{"formula": "silver antimonide Ag₅Sb", "sg": "R32", "xc": "PBEsol", "ρ_calc [g cm⁻³]": 10.22, "average nearest-neighbor distance [Å]": 2.908, "a [Å]": 5.120, "c-axis length [Å]": 14.19, "⟨d⟩ from the Ag site to its 12 NNs [Å]": 2.936}
{"formula": "hexagonal H₂CdO₂", "xc": "r2SCAN+D3(BJ)-ATM", "volume per atom [A^3/atom]": 9.8, "expt.": "H2CdO2 (Cm): volume 9.85 Å³/atom (diffraction)"}
{"formula": "In₄B₂P₃Sb₃", "sg": "P3m1", "xc": "PBEsol", "volume per atom [A^3/atom]": 24.2}
{"formula": "CoCuAl₂ intermetallic", "sg": "P4/mmm", "xc": "WC", "mean density of states in a window of roughly ±0.2 eV centred on EF [states/eV per atom]": 0.492, "mean Fermi velocity ⟨vF⟩ [10⁵ m/s]": 4.428}